DFT results

Formula, Symmetry, Case, Theory, Remark, Computed band gap [eV], experiment
Ti₃IrAgIn₃, "P-6, #174", -, PBEsol+DMFT, -, 0.0, -
MgSc₃Ag₂, "P4/mmm, #123", -, HSE06, -, 0.0, -
SnPt₃S₄Se₂Te₂, "P1, #1", -, HSE06+D3(BJ), -, 0.0, -
In4GaAs2P3, R3m, -, HISS, -, 1.1, -
BaFCl, "P4/nmm, #129", -, QSGW, -, 9.1, -
Hg7S2Se3Te2, R3m, on the lattice of Cd7S2Se3Te2, r²SCAN, -, 0.0, -
AgMnInS3, P1, +2% biaxial strain in the (001) plane, GW (G0W0 from r²SCAN), -, 1.5, -
Lu₂Si₂O₇, "C2/m, #12", -, HSE06, -, 6.5, "optical gap = 7.15 eV (10 K, exciton peak in synchrotron VUV luminescence excitation)"
RbLiMgSe₂, "I-4m2, #119", -, GW (G0W0 from HSE06), -, 4.5, -
ZrMoZn₄, "F-43m, #216", +0.5% biaxial strain parallel to (111), HSE06, -, 0.0, -
In₃Ga₂P₄Sb, "R3m, #160", -0.8% biaxial strain parallel to (0001), N12, -, 0.0, -
Mg₃PtAu₂, "P4/mmm, #123", -, HSE06, -, 0.0, -
PtPdS4, P21/c, -, HSE06, -, 1.2, -
Zr₂NbVN₄, "P3m1, #156", -, LDA, -, 0.0, -
RaMgPH, "P3m1, #156", +0.5% biaxial strain parallel to (0001), rVV10+SOC, -, 1.9, -
Cd₆S₅Te, "Cm, #8", -, HSE06, -, 1.2, -
CsK₃RbF₅, "Cm, #8", -, HSE06, -, 7.8, -
Sc₂O₂S, "P-3m1, #164", uniaxial [0001] strain of -4.5%, HSE06, -, 3.6, -
A15 V₃Au, -, +0.8% biaxial strain parallel to (110), HSE06, -, 0.0, "unstrained V3Au (A15, Pm-3n): band gap = 0 eV (a metal, no gap)"
Cd4Zn4S7Se, P3m1, -, DSH, -, 2.2, -
TaMo₂, "Fd-3m, #227", -, HISS, -, 0.0, -
kesterite Cu₂ZnSnSe₄, "I-4, #82", -0.5% biaxial strain parallel to (100), B3LYP, -, 1.1, "unstrained Cu2ZnSnSe4 (kesterite, I-4): band gap = 1.05 eV (direct, at zone centre, diffuse reflectance and transmission)"
Ag₂CdGeS₃Se, "Cm, #8", -, PBEsol, -, 0.2, -
CsZnSbBrCl₅, "P1, #1", -, DD-r²SCANH, -, 5.5, -
Mo₃S₅Te, "Cm, #8", -, HSE12, -, 1.5, -
Hg₃In₃AsP₂Se₃, "Cm, #8", -, r²SCAN, doubtful: the gap is so narrow that the bands may be crossed or inverted, 0.1, -
Cs₃KAu₂AsP, "Pm, #6", +2% biaxial strain parallel to (001), HSE06, -, 1.5, -
scheelite-type SrMoO4, I41/a, "+4.5% biaxial strain in the (100) plane, other dimensions held", vdW-DF2, -, 3.8, -
KLaCs2I6, R3, -, r²SCANh, -, 4.7, -
baddeleyite (ZrO₂), -, "-3.6% strain along [010], no Poisson relaxation", PBEsol0, -, 6.3, unstrained ZrO2 (P21/c): band gap = 5.5 eV
ZrNb₃C₃, "R3m, #160", P = 4.5 GPa, PBEsol, -, 0.0, -
Pb₂SnSiAs₄, "I-4, #82", in the Cd₂SnSiAs₄ lattice, HISS, -, 0.0, -